DFT results

crystal & space group & system & theory & remark & result & experiment \\
\hline
trigonal ordered InTe$_{0.25}$Se$_{0.25}$S$_{0.5}$ & P3m1, #156 & - & PBE+D3(BJ) & - & lattice constant a 4.034 Å; lattice constant c 32.95 Å & - \\
AuCuSn2 & P-3m1 & - & DFT-PBEsol & - & lattice constant a 4.231 Å; lattice constant c 5.234 Å & a = 4.26, c = 5.269 Å (single crystal, X-ray diffraction) \\
tetragonal potassium tetrafluoroaurate(III) & I4/mcm, #140 & O$_{F}$ defect, 1 out of 16 & DFT-PBE & - & lattice constant a 6.236 Å; lattice constant c 11.48 Å; mean distance from the doped site to its nearest neighbour 1.896 Å; change in volume per atom 0.398 % & - \\
PbCdSeTe & R3m & - & DFT-r2SCAN & - & lattice constant a 4.330 Å; lattice constant c 21.19 Å & - \\
rhombohedral RuIr & R-3m, #166 & - & DFT-PBEsol & - & lattice constant a 2.679 Å; lattice constant c 13.20 Å & - \\
trigonal InGa$_{3}$Al$_{2}$N$_{6}$ & P3m1, #156 & Cd$_{Al}$ defect (site 2 of 2), 1 out of 6 & DFT-PBEsol & - & lattice constant a 3.235 Å; lattice constant c 15.84 Å; mean distance from the doped site to its 4 nearest neighbours 2.217 Å; change in volume per atom 2.250 % & - \\
trigonal In$_{2}$AlN$_{3}$ & P3m1, #156 & Hg$_{Al}$ defect, 1 out of 4 & DFT-r2SCAN & - & lattice constant a 3.447 Å; lattice constant c 8.376 Å; mean distance from the doped site to its 4 nearest neighbours 2.309 Å; change in volume per atom 3.801 % & - \\
Li2TiMoO6 & R3 & - & DFT-PBEsol & - & lattice constant a 5.051 Å; lattice constant c 13.54 Å; density 4.226 g/cm³; mean distance to the nearest neighbour 1.862 Å; mean distance from Li to its 6 nearest neighbours 2.121 Å & - \\
monoclinic In$_{2}$GeSiO$_{7}$ & Cm, #8 & - & DFT-r2SCAN & - & lattice constant a 6.657 Å; lattice constant b 8.745 Å; lattice constant c 4.838 Å; density 5.341 g/cm³; mean distance to the nearest neighbour 1.757 Å; mean distance from Ge to its 4 nearest neighbours 1.746 Å & - \\
monoclinic Ta$_{2}$NbVO$_{10}$ & Pm, #6 & - & DFT-PBEsol & - & lattice constant a 3.899 Å; lattice constant b 3.786 Å; lattice constant c 12.67 Å; β of the conventional cell 90.06 ° & - \\
rhombohedral ordered In$_{0.5}$Ga$_{0.5}$As$_{0.5}$Sb$_{0.5}$ & R3m, #160 & Zn$_{Ga}$ defect, (0001) biaxial strain ε$_{∥}$ = +1.5% (ordered-cell indexing), 25% Zn & DFT (LDA) & - & lattice constant a 4.332 Å; lattice constant c 20.97 Å; mean distance from the doped site to its 4 nearest neighbours 2.557 Å; change in volume per atom 0.035 % & - \\
LiCr3O8 & Pnnm & Be substituting for Li, 1 in 4 & DFT-r2SCAN & not the ground state & lattice constant a 6.237 Å; lattice constant b 8.087 Å; lattice constant c 5.476 Å; change in volume per atom -0.695 % & - \\
orthorhombic MgGaAlO$_{4}$ & Imma, #74 & Sb$_{Mg}$ defect, 1 out of 4 & DFT-PBE & - & lattice constant a 5.835 Å; lattice constant b 6.051 Å; lattice constant c 8.559 Å; mean distance from the doped site to its 4 nearest neighbours 2.210 Å; change in volume per atom 5.179 % & - \\
tetragonal HgIn$_{2}$ & I4/mmm, #139 & Cd$_{In}$ defect, 25% Cd-doped & DFT-PBEsol & doubtful & lattice constant a 3.304 Å; lattice constant c 13.11 Å & - \\
tetragonal TiHfCN & P4/mmm, #123 & - & DFT-PBE & - & lattice constant a 3.184 Å; lattice constant c 4.413 Å; density 9.367 g/cm³; mean distance to the nearest neighbour 2.206 Å; shortest distance between two atoms 2.206 Å & - \\
monoclinic ordered GeSn$_{1.5}$Si$_{0.5}$N$_{4}$ & Pm, #6 & Al$_{Sn}$ defect (site 2 of 3), 1 out of 6 & DFT-PBEsol & - & lattice constant a 8.422 Å; lattice constant b 3.183 Å; lattice constant c 8.299 Å; mean distance from the doped site to its 4 nearest neighbours 1.866 Å; change in volume per atom -1.251 % & - \\
beta-MgPd$_{3}$ & - & - & DFT-r2SCAN & - & lattice constant a 3.932 Å & - \\
TiVSi4 & P21/m & - & DFT-r2SCAN & - & lattice constant a 6.807 Å; lattice constant b 3.552 Å; lattice constant c 6.931 Å & - \\
orthorhombic barium titanium oxide & Amm2, #38 & - & DFT-PBEsol & - & lattice constant a 3.956 Å; lattice constant b 5.674 Å; lattice constant c 5.696 Å & a = 3.99, b = 5.669, c = 5.682 Å (diffraction, on the paper's own axes) \\
monoclinic Na$_{6}$Sn$_{2}$S$_{7}$ & C2/c, #15 & - & DFT-PBE & - & lattice constant a 9.552 Å; lattice constant b 10.81 Å; lattice constant c 15.33 Å; β of the conventional cell 105.0 ° & a = 9.395, b = 10.719, c = 15.671 Å (structure determination, on the paper's own axes) \\
monoclinic Ge$_{3}$Bi$_{2}$Te$_{6}$ & Cm, #8 & - & rVV10 & - & lattice constant a 7.521 Å; lattice constant b 4.351 Å; lattice constant c 21.93 Å & - \\
orthorhombic RuNbO$_{4}$ & F222, #22 & - & DFT-PBEsol & - & lattice constant a 5.612 Å; lattice constant b 5.611 Å; lattice constant c 8.948 Å; density 6.081 g/cm³; mean distance to the nearest neighbour 1.992 Å; mean distance from Ru to its 6 nearest neighbours 2.028 Å & - \\
thallium indium sulfide-II & - & - & DFT-PBEsol & - & lattice constant a 3.838 Å; lattice constant c 21.92 Å & a = 3.83, c = 22.23 Å (α-NaFeO2 type, normal conditions, quenched high-pressure phase) \\
tetragonal CuAlGeSe$_{4}$ & I-4, #82 & - & DFT-PBEsol & - & lattice constant a 5.465 Å; lattice constant c 10.65 Å & a = 5.565, c = 10.682 Å (295 K, powder X-ray diffraction) \\
K2Ge2CS & P3m1 & - & DFT-PBE & - & lattice constant a 3.488 Å; lattice constant c 12.25 Å; density 3.441 g/cm³; mean distance to the nearest neighbour 2.553 Å; shortest distance between two atoms 2.096 Å & - \\
SnWS2Se2 & P3m1 & - & rVV10 & - & lattice constant a 3.495 Å; lattice constant c 12.68 Å; density 6.496 g/cm³; mean distance to the nearest neighbour 2.594 Å; mean distance from Se to its 3 nearest neighbours 2.686 Å & - \\
tetragonal TiHf$_{2}$C$_{2}$N & I4mm, #107 & Zr$_{Hf}$ defect (next to 2 C and 4 N), 1 out of 10 & DFT-PBEsol & - & lattice constant a 3.172 Å; lattice constant c 13.50 Å; mean distance from the doped site to its 6 nearest neighbours 2.267 Å; change in volume per atom 0.266 % & - \\
tetragonal V$_{2}$FePd & P4/mmm, #123 & - & DFT-PBE & - & lattice constant a 2.707 Å; lattice constant c 7.128 Å & - \\
zinc-blende cadmium(II) telluride & - & - & DFT-PBEsol & - & lattice constant a 6.502 Å; density 5.798 g/cm³; mean distance to the nearest neighbour 2.816 Å; mean distance from Cd to its 4 nearest neighbours 2.816 Å & a = 6.481 Å (zincblende, 298 K), density 5.85 g/cm³ (polycrystal, hot-pressed) \\
hexagonal Tl$_{2}$VCS & P-6m2, #187 & Pb$_{Tl}$ defect, 7.14% Pb-doped & DFT-PBE & - & lattice constant a 3.524 Å; lattice constant c 9.550 Å; mean distance from the doped site to its 4 nearest neighbours 2.719 Å; change in volume per atom 0.443 % & - \\
monoclinic CsSbO$_{2}$ & C2/c, #15 & - & DFT-PBEsol & - & lattice constant a 8.084 Å; lattice constant b 9.813 Å; lattice constant c 5.586 Å; density 5.082 g/cm³; mean distance to the nearest neighbour 2.230 Å; β of the conventional cell 122.3 ° & a = 8.102, b = 9.772, c = 5.576 Å (single crystal, 293 K, single-crystal X-ray diffraction, on the paper's own axes) \\
orthorhombic ordered Ba$_{0.5}$Sr$_{0.5}$HfO$_{3}$ & Cmmm, #65 & Fe$_{Hf}$ defect, 25% Fe-doped & DFT-r2SCAN & - & lattice constant a 8.137 Å; lattice constant b 8.216 Å; lattice constant c 4.084 Å; mean distance from the doped site to its 6 nearest neighbours 1.985 Å; change in volume per atom -3.989 % & - \\